La2S3 (Pnma) / r²SCAN / volume per atom 25.2 Å3/atom [observed: volume 25.78 Å³/atom (diffraction)]
Ba2Hg3Tl3 (#38), NSP calculation / r²SCAN / volume per atom 32.0 Å3/atom
PbSi3Te4 (#160) / r²SCAN+rVV10 / volume per atom 28.9 Å3/atom
MgTe3O8 (#84) / r²SCAN+rVV10 / volume per atom 12.1 Å3/atom
Sr2VO4 (#139) / r²SCANh / volume per atom 13.1 Å3/atom
SrIr2Sn2 (P4/nmm) / r²SCAN+rVV10 / volume per atom 21.9 Å3/atom
Ba2SnIrO6 (#225) / r²SCAN / volume per atom 13.6 Å3/atom
BaCa2Ge4 (#71) / r²SCAN / volume per atom 26.2 Å3/atom
Ti5Sn2 (#12) / GGA-PBEsol / volume per atom 17.6 Å3/atom
MgZr2O5 (#63) / r²SCAN / volume per atom 13.5 Å3/atom
TmIr3B2 (P6/mmm) / r²SCAN / volume per atom 13.2 Å3/atom
LiCuO (#139) / r²SCAN+U+rVV10 / volume per atom 11.1 Å3/atom [observed: volume 11.50 Å³/atom (diffraction)]